Calculated properties

ordered Ge₀.₇₅Si₀.₂₅ [P3m1], -1.5% isotropic strain within the (0001) plane | PET-OMat-S+D3(BJ) (machine-learned potential) | cell volume per atom 21.6 Å3/atom
MgO (magnesium monoxide), at p = 3 GPa | rigid-ion Morse (force field) | cell volume per atom 9.4 Å3/atom [observed: MgO (Fm-3m) at ambient pressure: volume = 9.33 Å³/atom (diffraction)]
TiNb2CN2 [P-6m2] | DFT (PBEsol) | cell volume per atom 10.5 Å3/atom
ordered CdS₀.₅Se₀.₅ [P4̄m2], under uniaxial strain of -1% in the [001] direction | PET-MAD-S 1.6 (machine-learned potential) | cell volume per atom 27.0 Å3/atom
intermetallic MgCu₂ [P6/mmm] | DFT (PBEsol) | cell volume per atom 13.9 Å3/atom [observed: MgCu2 (Fd-3m): volume = 14.42 Å³/atom (diffraction)]
L10 AuCu, at p = 6 GPa | DFT (PBE) | cell volume per atom 14.4 Å3/atom [observed: AuCu (P4/mmm) at ambient pressure: volume = 14.39 Å³/atom (diffraction)]
zinc-blende GaSb [F-43m], -1% biaxial strain in the (001) plane | DFT (PBEsol) | cell volume per atom 28.2 Å3/atom
RuPdSi₂ (ruthenium palladium silicide) [P4/mmm] | r2SCAN+SOC | cell volume per atom 13.2 Å3/atom
cubic trisodium antimonide [Fm3̄m] | DFT (PBEsol) | cell volume per atom 25.8 Å3/atom [observed: Na3Sb (P63/mmc): volume = 29.48 Å³/atom (diffraction)]
AlIn2N2P [I-4m2] | SevenNet-0 (machine-learned potential) (remark: doubtful: it relaxed to a cell whose proportions differ from the given one's by over 8%) | cell volume per atom 16.8 Å3/atom
L11 NiCu [R-3m] | DFT (LDA) | cell volume per atom 10.4 Å3/atom
antifluorite Rb2S [Fm-3m], at 4 GPa | PET-MAD-S 1.6+D3(BJ) (machine-learned potential) | cell volume per atom 32.6 Å3/atom [observed: Rb2S (Fm-3m) at ambient pressure: volume = 37.31 Å³/atom (diffraction)]